Computed values

1. Janus SnSeS: r2SCAN+rVV10 cell volume per atom 25 Å³ per atom
2. Sc3VO7 (C2221): r²SCAN cell volume per atom 11 Å³ per atom
3. Y3AgO6 (P-1): r²SCAN cell volume per atom 13 Å³ per atom
4. MnRuO4 (I41md): r2SCAN+U cell volume per atom 10 Å³ per atom
5. BaRu3O12 (#161): r²SCAN cell volume per atom 22 Å³ per atom
6. Ag6GeF12 (#148): r²SCAN cell volume per atom 15 Å³ per atom
7. ZnMnCr4S8 (#216): r²SCAN cell volume per atom 18 Å³ per atom
8. monoclinic potassium erbium double tungstate: r²SCAN cell volume per atom 13 Å³ per atom
9. ordered GaTe0.25Se0.75 (#186): r2SCAN+rVV10 cell volume per atom 26 Å³ per atom
10. BaAg2As2 (#139): r²SCAN cell volume per atom 24 Å³ per atom; vs experiment: volume 23.02 Å³/atom (295 K, diffraction)
11. BaSnS3 (#62): r2SCAN+rVV10 cell volume per atom 24 Å³ per atom
12. orthorhombic magnesium tin nitride: r²SCAN cell volume per atom 14 Å³ per atom
13. AgAlCr4S8 (#216): r²SCAN cell volume per atom 18 Å³ per atom
14. GaMoSbO6 (#102): r²SCAN cell volume per atom 11 Å³ per atom
15. BaPr2NiO5 (Immm): r2SCAN+U cell volume per atom 15 Å³ per atom; vs experiment: volume 14.85 Å³/atom (diffraction)
16. L12 PdCu3 (#221): r²SCAN cell volume per atom 12 Å³ per atom; vs experiment: volume 12.56 Å³/atom (diffraction)
17. P2TeO7 (#2): r2SCAN+rVV10 cell volume per atom 13 Å³ per atom
18. PbAl(OH)2F3 (P-1): r2SCAN+rVV10 cell volume per atom 11 Å³ per atom; vs experiment: volume 11.03 Å³/atom (diffraction)
19. AgIn4AlTe8 (#111): r2SCAN+rVV10 cell volume per atom 34 Å³ per atom
20. Lu2O2(O2) (#12): r²SCAN cell volume per atom 12 Å³ per atom
21. TlPd3O4 (#225): r²SCAN cell volume per atom 14 Å³ per atom
22. thorium oxytelluride (#129): r²SCAN cell volume per atom 24 Å³ per atom; vs experiment: volume 21.27 Å³/atom (100 K, diffraction)
23. Y3O4Br (#63): r²SCAN cell volume per atom 17 Å³ per atom
24. UCuAs2 (#129): r²SCAN cell volume per atom 19 Å³ per atom
25. SrPt2O6 (#162): r²SCAN cell volume per atom 14 Å³ per atom
26. Ba2S3 (I41md): r2SCAN+rVV10 cell volume per atom 28 Å³ per atom
27. NaBa3IrO6 (#167): r²SCAN cell volume per atom 16 Å³ per atom; vs experiment: volume 16.02 Å³/atom (diffraction)
28. CdInSbSe (#160): r2SCAN+rVV10 cell volume per atom 32 Å³ per atom
29. La3Fe2O10 (C2/m): r2SCAN+U cell volume per atom 13 Å³ per atom
30. barium gallate (#182): r²SCAN cell volume per atom 16 Å³ per atom
31. PrPdP (P63/mmc): r²SCAN cell volume per atom 21 Å³ per atom
32. yttrium orthoaluminate (#74): r²SCAN cell volume per atom 10 Å³ per atom; vs experiment: YAlO3 (P63/mmc): volume 12.34 Å³/atom (diffraction)